First-principles data

Within DFT-PBEsol, rock-salt aluminium nitride is found to have an orientationally averaged electronic relative permittivity ε$_r$,∞ of 5.154, a long-wavelength refractive index n$_∞$ averaged over polarisation directions of 2.270 and a refractive index difference n$_e$ − n$_o$ of 0.000. Experiment gives AlN (P63mc) an electronic permittivity of 4.6 and a refractive index of 2.15 (infrared).

Within DFT-PBE, the (11$\bar{2}$0) surface of δ1-molybdenum mononitride (film thickness 7.2 Å) is found to have a N(E) within ~0.2 eV of E$_F$ of 0.684 states/eV per atom.

GaFeF5 (C2/m, no. 12) was studied in DFT-PBE, where its theoretical density equals 3.937 g cm⁻³, its average nearest-neighbor distance ⟨d$_{NN}$⟩ equals 1.912 Å and its average nearest-neighbor distance around Ga (CN = 6) equals 1.911 Å.

Within DFT (LDA), the (001) surface of cobalt monoboride (CoB) (Pnma, orthorhombic) (film thickness 7.8 Å) (remark: doubtful: it includes the strain energy of another functional's geometry) is found to have a surface energy per unit area of 3.8 J/m^2.

Within DFT (LDA), Pd$_3$In$_2$PCl (R3m, rhombohedral) is found to have a N(E) within ~0.4 eV of E$_F$ of 0.404 states/eV per atom.

KInTe$_2$ (I4/mcm, tetragonal) was studied in AM05, where its heat of formation equals -0.7 eV atom⁻¹.

Within PBE+D3(BJ), a two-dimensional crystal of BiSbSeTe$_2$ (P2/m, monoclinic) (1-layer-thick film) is found to have an effective mass of electrons of 0.10 mₑ.

The (110) surface of TiWSi$_4$ (F222, orthorhombic) (film thickness 4.0 Å) was studied in DFT-PBEsol, where its N(E) within ~0.2 eV of E$_F$ equals 0.593 states/eV per atom.

HfWN$_2$ (P$\bar{6}$m2, hexagonal) was studied in PET-OMat-S (machine-learned potential), where its bulk modulus B equals 307 GPa.

La$_2$NbCrGe$_6$ (P$\bar{3}$m1, trigonal) was studied in optB88-vdW, where its N(E) within ~0.4 eV of E$_F$ equals 0.464 states/eV per atom.

The (110) surface of CdHgTe$_2$ (Pmc2$_1$, orthorhombic) (film thickness 11.9 Å) was studied in DFT-PBEsol, where its theoretical lowest direct bandgap equals 0.762 eV.

A neutral B vacancy in AlB2-type TiB2 (P6/mmm) (24-atom cell, B-rich) was studied in DFT-PBE, where its formation enthalpy equals 3.6 eV.

An indium substitutional on germanium ($\mathrm{In_{Ge}}$) in GST-124 (GeSb$_2$Te$_4$) (R3m, rhombohedral) (1 of 4 replaced) was studied in r²SCAN+rVV10, where its theoretical energy gap between occupied and unoccupied states equals 0.000 eV.

Ca$_3$Ag$_3$SbPAs (P$\bar{6}$, hexagonal) was studied in DFT-PBE (remark: doubtful: it includes the strain energy of another functional's geometry), where its heat of formation equals -0.7 eV atom⁻¹.

A film, in (110) orientation, of RuNi (~9 Å slab cut parallel to the {100} planes of the cubic parent structure) was studied in PW91, where its N(E) within ~0.2 eV of E$_F$ equals 1.645 states/eV per atom.

Within DFT-PBE, a neutral ruthenium vacancy ($\mathrm{V_{Ru}}$) in MgRuSn$_4$ (I4/mcm, tetragonal) (24-atom host supercell) is found to have a N(E) within ~0.4 eV of E$_F$ of 0.373 states/eV per atom.

Within HSE06@PBE, a neutral Si interstitial in GeSi2N4 (P21/m) (28-atom cell) is found to have a theoretical energy gap between occupied and unoccupied states of 1.984 eV.

Within vdW-DF-cx, TaSiC$_2$ (P6$_3$mc, hexagonal) is found to have a theoretical bandgap energy of 0.0 eV.

A two-dimensional crystal of MnTiS$_2$Br$_2$ (Pmm2, orthorhombic) (2 layers thick) was studied in rev-vdW-DF2, where its average nearest-neighbor distance ⟨d$_{NN}$⟩ equals 2.462 Å, its distance between the outermost atomic planes equals 13.14 Å and its mean interlayer d-spacing equals 7.688 Å.

AuCdSn$_8$ (C222, orthorhombic) was studied in DFT-PBEsol (remark: doubtful), where its N(E) within ~0.2 eV of E$_F$ equals 0.348 states/eV per atom.

Within DFT-PBEsol, the (10-10) surface of LiGaS2 (P-3m1) (9.2 Å film) is found to have a theoretical lowest direct bandgap of 1.642 eV. As measured, LiGaS2 (Pna21) has an optical gap of 4.02 eV (at 80 K, from a Tauc plot of absorption, on a single crystal).

Within AM05, Ni$_2$Cu$_5$ (C2/m, monoclinic) (remark: doubtful: it includes the strain energy of another functional's geometry) is found to have a heat of formation of 0.0 eV atom⁻¹.

Within DFT-PBEsol, the (001) surface of δ′-dititanium nitride (film thickness 13.2 Å) is found to have a WF of 3.6 eV.

A hafnium substitutional on bismuth ($\mathrm{Hf_{Bi}}$) in K$_2$AgBiSb$_2$ (P$\bar{4}$m2, tetragonal) (1 of 4 replaced) was studied in DFT-PBEsol, where its N(E) within ~0.4 eV of E$_F$ equals 0.130 states/eV per atom.

Within HSE06@PBE, indium(I) tetrafluoroborate (InBF$_4$) (Pnma, orthorhombic) is found to have a theoretical max. energy gap near E$_F$ of 5.277 eV and a theoretical energy gap between occupied and unoccupied states of 5.277 eV.

The (0001) surface of corundum-type diindium trioxide (film thickness 4.9 Å) was studied in revPBE+D3(BJ), where its VBM depth below vacuum equals 5.4 eV. Measurements on In2O3 (Ia-3) find an ionisation energy of 8.15 eV.

Within HSE06@PBE, a two-dimensional crystal of In$_2$TeSe (R3m, rhombohedral) (2 layers thick) (remark: doubtful) is found to have a VBM depth below vacuum of 5.4 eV.

The (11-20) surface of HfZrC2 (R-3m) (8.2 Å film) was studied in DFT-PBE (remark: doubtful: it includes the strain energy of another functional's geometry), where its surface energy per unit area equals 3.5 J/m^2.

Within DFT-r2SCAN, a gallium substitutional on aluminum ($\mathrm{Ga_{Al}}$) in C15 CaAl$_2$ (Fd$\bar{3}$m, cubic) (1 of 16 replaced) is found to have a N(E) within ~0.4 eV of E$_F$ of 0.468 states/eV per atom.

Ag3Zn7 (P3m1) was studied in DFT-PBE, where its N(E) within ~0.4 eV of E$_F$ equals 0.249 states/eV per atom.

Within DFT-PBEsol, Co$_3$NiB$_2$ (Fmm2, orthorhombic) is found to have a magnetic moment per atom of 0.4 μB per atom.

Within DFT-PBEsol, a vanadium substitutional on tungsten in HfWO$_4$ (Cmmm, orthorhombic) (1 of 4 replaced) is found to have a N(E) within ~0.4 eV of E$_F$ of 0.658 states/eV per atom.